compound	space group	case	functional	remark	atomic volume [Å³ per atom]	observed
NaAg4P2	R-3m	-	SevenNet-0 (machine-learned potential)	-	19.4	-
WCr2Si6	C222	+1% biaxial strain in the (001) plane	PBEsol	-	12.4	-
wurtzite AlP	-	-	PBEsol	-	20.5	-
CdPbS2	P4/mmm	at 4 GPa	PBEsol+D3(BJ)	-	20.8	-
Co2B	I4/mcm	-	PBE	doubtful	8.8	volume 8.85 Å³/atom (diffraction)
Al2AsSb	P-4m2	-1% uniaxial strain along [100]	SevenNet-l3i5 (machine-learned potential)	-	27.1	-
Ba3Ti2SnO9	Cmmm	-	r2SCAN	-	13.2	-
stannite Cu2HgGeS4	-	+2% biaxial strain in the (001) plane	SevenNet-0 (machine-learned potential)	-	20.7	unstrained Cu2HgGeS4 (I-42m): volume 19.84 Å³/atom (diffraction)
AuSbSSe	R3m	-	PBE+D3(BJ)	-	21.9	-
Sr2ZrTiO6	Pmm2	-	SevenNet-l3i5 (machine-learned potential)	-	13.8	-
La2Ru6SiGe3	P-6m2	-3.6% biaxial strain in the (0001) plane	PET-MAD-S 1.6 (machine-learned potential)	-	16.7	-
Zn3WS6	Fm-3m	-	PET-OMat-S (machine-learned potential)	-	21.5	-